Compound & Symmetry & Case & Theory & Remark & Conduction band minimum below the vacuum level [eV] & measured \\
\hline
clausthalite (PbSe) & - & (110) slab, slab thickness = 13.2 Å & DFT (PBE) & - & 3.75 & PbSe (Fm-3m): electron affinity = 4.2 eV \\
t-ZrO2 (100) surface & - & slab thickness = 5.4 Å & DFT (PBE) & - & 2.27 & ZrO2 (phase not stated): electron affinity = 2.4 eV \\
O2 Si1 & - & (110)-oriented film, ca. 12 Å thick, outermost oxygen exchanged for selenium & DFT (PBEsol) & - & 3.88 & - \\
monoclinic Mg1 S3 Zn2 (010) surface & Cm & slab thickness = 5.7 Å & DFT (PBE) & - & 3.03 & - \\
tetragonal Cl3 H1 Rb4 (110) surface & P4/mmm & slab thickness = 6.5 Å & PBE+D3(BJ) & - & 0.83 & - \\
Ga2TeSe & R3m & sheet, 4 layers & PBE+D3(BJ) & doubtful & 3.85 & - \\
monoclinic S4 Sn1 Zr1 & P2/m & freestanding sheet, 2-layer-thick film & B3LYP & - & 5.96 & - \\
beta-GaSe & - & freestanding sheet, 1-layer & rev-vdW-DF2 & - & 4.09 & GaSe (phase not stated): electron affinity = 3.35 eV \\
SnSiO4 & Cmmm & (010) surface, 9.8 Å film & DFT (PBE) & - & 5.79 & - \\
hexagonal Pb1 S1 (11-20) surface & P6_3mc & slab thickness = 4.1 Å & DFT (PBEsol) & - & 3.33 & Pb1 S1 (Fm-3m): electron affinity = 4.6 eV (300 K) \\
tetragonal O1 S1 Th1 (100) surface & P4/nmm & slab thickness = 7.9 Å & DFT (r2SCAN) & - & 2.59 & - \\
ordered Mg0.5Zn0.5Se & - & (11-20)-oriented film, ca. 10 Å thick, outermost selenium exchanged for tellurium & revPBE+D3(BJ) & - & 3.25 & - \\
monoclinic ordered In0.5Ga0.5Se & Cm & freestanding sheet, 2-layer-thick film & PBE+D3(BJ) & - & 4.35 & - \\
tetragonal Bi2 O2 Se1 (101) surface & I4/mmm & slab thickness = 3.7 Å & DFT (PBE) & - & 3.53 & - \\
trigonal N2 Si1 Zn1 (11-20) surface & P3m1 & slab thickness = 7.6 Å & HSE06@PBE & - & 3.69 & - \\
cubic CdS (110) surface & F-43m & slab thickness = 10.5 Å & DFT (PBE) & - & 4.41 & CdS (P63mc): electron affinity = 4.8 eV (single crystal, photoemission) \\